{"formula": "NiPtTi2Si2", "sg": "R3m", "xc": "LAK", "V/N [A^3/atom]": 16}
{"formula": "Y2Au5P2", "sg": "P4/mmm", "xc": "LDA", "computed band gap [eV]": 0.0}
{"formula": "CoV5", "sg": "Cmmm", "xc": "PBEsol+DMFT", "highest long-lived on-site d-electron moment in the paramagnetic (PM) phase [μ_B]": 0.235, "instantaneous d-shell moment (maximum over sites) [μ_B]": 1.908, "mass enhancement m*/m": 1.314}
{"formula": "Al3Ga5TeSe7", "sg": "P3m1", "case": "biaxial ε_∥ = -1.5%, (0001) plane", "xc": "HSE06+D3", "computed direct band gap [eV]": 1.414, "ΔE vs. the undeformed cell [meV atom⁻¹]": 4.094, "mean in-plane stress σ_∥ (positive = tensile) [GPa]": -1.867}
{"formula": "AgHgInTe3", "sg": "P1", "case": "Cm order with 71% unlike pairs", "xc": "PBEsol", "V/N [A^3/atom]": 34}
{"formula": "ZnGeO3", "sg": "R32", "xc": "HSE06", "ΔE_f [eV/atom]": -1.6}
{"formula": "Ca2SnO4", "sg": "Pbam", "case": "+1.5% biaxial strain in the (010) plane", "xc": "PET-MAD-S 1.6 (machine-learned potential)", "V/N [A^3/atom]": 13, "lab value": "unstrained Ca2SnO4 (Pbam): volume = 13.02 Å³/atom (diffraction)"}
{"formula": "Cs4KCuO2Te", "sg": "P4/mmm", "xc": "SCAN+rVV10", "ΔE_f [eV/atom]": -1.2}
{"formula": "CuAg4Cl5", "sg": "R3m", "case": "biaxial ε_∥ = +2.4%, (0001) plane", "xc": "HSE06", "computed direct band gap [eV]": 2.111, "ΔE vs. the undeformed cell [meV atom⁻¹]": 2.456, "mean in-plane stress σ_∥ (positive = tensile) [GPa]": 0.688}
{"formula": "XeF4", "sg": "I4/m", "case": "at p = 4 GPa", "xc": "r2SCAN+D3(BJ)", "conduction-band effective mass [mₑ]": 1.78}
{"formula": "Sn3Te4", "sg": "P21/c", "xc": "r²SCAN", "remark": "doubtful: it includes the strain energy of another functional's geometry", "ΔE_f [eV/atom]": -0.2}
{"formula": "K2PdF6", "sg": "Fm-3m", "xc": "PET-MAD-S 1.6 (machine-learned potential)", "longitudinal wave speed c_L in a polycrystal [km/s]": 3.302, "S-wave velocity of the polycrystalline material [km/s]": 1.759, "Debye temperature from elastic constants [K]": 235.9}
{"formula": "BaRa2Ga3Si3H3", "sg": "R3", "case": "on the lattice of BaRa2Al3Si3H3", "xc": "r²SCAN", "mean nearest-neighbor separation [angstrom]": 2.154, "average first-shell bond length around the Ga site [angstrom]": 1.728}
{"formula": "TlInBr6", "sg": "R-3", "xc": "r²SCAN", "C33 [GPa]": 48.30, "C44 [GPa]": 16.26, "Poisson's ratio (Voigt–Reuss–Hill average)": 0.274, "longitudinal wave speed c_L in a polycrystal [km/s]": 2.728, "S-wave velocity of the polycrystalline material [km/s]": 1.523, "Debye temperature from elastic constants [K]": 161.1}
{"formula": "LiAlS2", "sg": "I-42d", "xc": "PET-OMat-S (machine-learned potential)", "isotropic shear modulus μ (Hill approximation) [GPa]": 24.06, "VRH Young's modulus [GPa]": 61.42, "C11 [GPa]": 67.96, "C12 [GPa]": 28.88, "C13 [GPa]": 38.34, "C33 [GPa]": 64.96}
{"formula": "SnGeCSi5", "sg": "P222", "case": "+3% uniaxial strain along [001], other dimensions held", "xc": "r²SCAN", "mean nearest-neighbor separation [angstrom]": 2.198, "shortest Si–X distance (X in the first shell) [angstrom]": 2.049, "longest Si bond length in the first coordination shell [angstrom]": 2.382}